Ag2AuSn (space group Fm-3m) by r²SCAN -> density of states within about 0.2 eV of the Fermi level 0.279 states/eV per atom, mean Fermi velocity 11.66 10⁵ m/s
Ti5CN4 (space group C2/m) by LDA -> density of states within about 0.2 eV of the Fermi level 0.342 states/eV per atom
IrCo (space group P6_3/mmc), +3.6% biaxial strain in (0001), no Poisson relaxation by PET-OMat-S (machine-learned potential) (remark: not the ground state) -> energy relative to the unstrained cell 55.72 meV/atom, mean in-plane stress, positive in tension 17.82 GPa
In4Te (space group P-421c) by r²SCAN (remark: doubtful: it includes the strain energy of another functional's geometry) -> energy of formation -0.02 eV per atom
GeSc2Se2Te2 (space group I-4m2) by revPBE -> energy of formation -1.02 eV per atom
Na2LaYO4 (space group C2/m) by r²SCAN -> shortest distance from La to its first shell of neighbours 2.415 Å, longest distance from La to its first shell of neighbours 2.437 Å
MoRuN2 (space group P63/mmc) by WC -> density of states within about 0.2 eV of the Fermi level 0.705 states/eV per atom
Ni6BSi2 (space group P-62m), uniaxial [0001] strain of -0.8% by GGA-PBEsol -> density of states within about 0.2 eV of the Fermi level 0.439 states/eV per atom, energy relative to the unstrained cell 0.185 meV/atom, uniaxial stress, positive in tension -0.721 GPa
LiGa (space group Fd-3m) by optB86b-vdW -> volume 15.0 Å³ per atom [experiment: volume = 14.54 Å³/atom (diffraction)]
anatase TiO2 (space group I41/amd), -2% uniaxial strain along [110] by HSEsol -> computed smallest direct gap 3.876 eV [experiment: unstrained TiO2 (anatase, I41/amd): smallest direct gap = 3.5 eV]
NaSbF6 (space group Fm-3m) by GGA-PBEsol -> mean electron mass 0.91 electron masses
Ti4C3N (space group Pm-3m) by GFN1-xTB (tight binding) (remark: without LO-TO splitting) -> top optical phonon 538 cm⁻¹